Simulation summary

formula, space group, theory, remark, magnetic moment [μB per atom], experimental value
NiSnAs₂O₆, "R3, no. 146", r2SCAN+rVV10, -, 0.00, -
CdNiF₆, "R3̄, no. 148", r²SCAN, -, 0.00, -
Sr₂CoFeO₆, "I4/mmm, no. 139", r²SCAN, -, 0.64, "SrFe0.5Co0.5O3 (alloy, Pm-3m): saturation moment per atom 0.6 μB"
Fe₂WTe₄, "I4̄2m, no. 121", r²SCAN, -, 0.00, -
Li₂RuO₃, "C2/m, no. 12", r²SCAN, the magnetic order is undecided, 0.33, -
Ag3AuO2, R-3m, r2SCAN+rVV10, -, 0.00, -
LaPtAl₂Ge, "I4mm, no. 107", PBE, -, 0.00, -
GaS, "R3̄m, no. 166", r2SCAN+rVV10, -, 0.00, -
sulvanite (Cu₃VS₄), -, PBE, -, 0.00, -
La(SeO₄)Br, "Pc, no. 7", r²SCAN, -, 0.00, -
Hf₂Pd₂Sn, "P4/mbm, no. 127", r²SCAN, -, 0.00, -
Rb₃IrO₄, "I4/mmm, no. 139", PBE, -, 0.00, -
LaAgO₂, "R3̄m, no. 166", r2SCAN+rVV10, -, 0.00, -
Ca₃V₂N₅, "I4/mmm, no. 139", r²SCAN, -, 0.00, -
Co₂ReO₆, "P4₂nm, no. 102", r2SCAN+U, -, 0.00, -
PbSnS₂, "P4/mmm, no. 123", PBE, -, 0.00, -
Hf3O4F4, Cmmm, r²SCAN, -, 0.00, -
CeB₃C₃, "Pm3̄n, no. 223", r²SCAN, -, 0.14, -
Fe₇O₁₀, "C2/m, no. 12", r2SCAN+U, -, 0.35, -
CuRhF₆, "P312, no. 149", r²SCAN, -, 0.00, -
RbVF₆, "Fm3̄m, no. 225", PBE, -, 0.00, -
rhombohedral HoOF, -, r2SCAN+rVV10, 4f moments left out, 0.00, -
LiCr₂F₆, "C2, no. 5", r²SCAN, -, 0.78, -
Na2CdSnTe4, I-42m, r²SCAN, -, 0.00, -
Na₂Ti₃O₆, "C2/m, no. 12", r²SCAN, the magnetic order is undecided, 0.00, -
HfMo4Ge3, Ima2, PBE, -, 0.00, -
LuOF, "P4/nmm, no. 129", PBE, -, 0.00, -
ZrWC₂, "Pnma, no. 62", r²SCAN, -, 0.00, -
Rb₂CuCoCl₆, "P4/mmm, no. 123", r2SCAN+U+rVV10, -, 0.21, -
Cs₄Cr₆S₇, "Amm2, no. 38", r2SCAN+rVV10, -, 0.00, -
MgPtSn, F-43m, PBE, -, 0.00, -
CaMnGe, Amm2, r²SCAN, -, 0.00, -